First-principles data

PET-OMat-S (machine-learned potential) run on Sb4Al4NAs7 (space group R3m) finished: volume = 26.5 Å³/atom
r2SCAN+SOC run on BaCuSn3 (space group I4mm) finished: volume = 26.9 Å³/atom
DFT (PBEsol) run on RbMoSeO6 (space group P312) finished: volume = 15.8 Å³/atom
r2SCAN meta-GGA run on Pb3SSe2 (space group P-3m1) finished: volume = 28.5 Å³/atom
PET-OMAD-S (machine-learned potential) run on SrGa (space group C2/m) finished: volume = 33.7 Å³/atom
r2SCAN+SOC run on W2MoC3 (space group Cm) finished: volume = 10.4 Å³/atom
LAK run on Nb2TiAu2 (space group I4/mmm) finished: volume = 18.4 Å³/atom
PET-OMAD-S (machine-learned potential) run on Zr2ZnIn (space group P4/mmm) finished: volume = 19.5 Å³/atom
vdW-DF2 run on TiNiPd2 (space group P4/mmm) finished: volume = 15.2 Å³/atom
DFT (PBEsol) run on Mg3Zn2Sn (space group P4/mmm) finished: volume = 19.4 Å³/atom
HSE06+D3 run on AsCl2Br (space group P1) finished: volume = 36.3 Å³/atom
DFT (PBEsol) run on Pb4SnSe3Te2 (space group R3m) finished: volume = 29.9 Å³/atom
DFT (PBEsol) run on HfNbSi (space group Ima2) finished: volume = 17.0 Å³/atom
HSE12s+SOC run on W4GeSi7 (space group P4mm) finished: volume = 13.5 Å³/atom
HSE06 hybrid DFT run on Mg2GaSn (space group I4/mmm) finished: volume = 21.3 Å³/atom
PBEsol+U run on silver zinc phosphate (space group I-4), (001)-plane biaxial strain: +1.6% finished: volume = 14.1 Å³/atom [experimental value: unstrained AgZnPO4 (P21/c): volume 14.08 Å³/atom (296 K, diffraction)]
r2SCAN meta-GGA run on HgGaAsTe (space group Cm) finished: volume = 28.5 Å³/atom
vdW-DF-cx run on LaRuSn3 (space group I4mm) finished: volume = 25.1 Å³/atom [experimental value: LaRuSn3 (Pm-3n): volume 23.34 Å³/atom (diffraction)]
GAM run on LaSnC (space group P4/nmm) finished: volume = 25.0 Å³/atom
TM run on PdAuIn2 (space group P-3m1) finished: volume = 20.8 Å³/atom
GFN1-xTB (tight binding) run on MoSSe (space group Cm) (remark: doubtful: it relaxed to a cell whose proportions differ from the given one's by over 8%) finished: volume = 18.8 Å³/atom
DFT (PBEsol) run on cesium hexafluorotantalate (space group Fm-3m) finished: volume = 29.0 Å³/atom
r2SCAN meta-GGA run on Pb2ZnSnTe4 (space group R-3m) finished: volume = 31.2 Å³/atom
DFT-LDA run on GeSb2Te4 (space group R3m) finished: volume = 30.3 Å³/atom